Formula & Symmetry & Case & Method & Result & experiment \\
\hline
orthorhombic BrF$_{2}$K$_{3}$ & Immm & - & PBEsol & average electron effective mass 0.46 mₑ & - \\
orthorhombic Co$_{4}$Ge$_{2}$Si$_{2}$Ta$_{3}$ & Immm & - & PET-OMat-S (machine-learned potential) & volume 13.5 Å3/atom & - \\
Ti6C5 & C2/m & (110) surface, 8.7 Å film & r2SCAN & work function 2.64 eV & - \\
hexagonal SrZn$_{2}$ & P6$_{3}$/mmc & - & r²SCAN+D3(BJ) & volume 21.6 Å3/atom & SrZn2 (Imma): volume 24.28 Å³/atom (diffraction) \\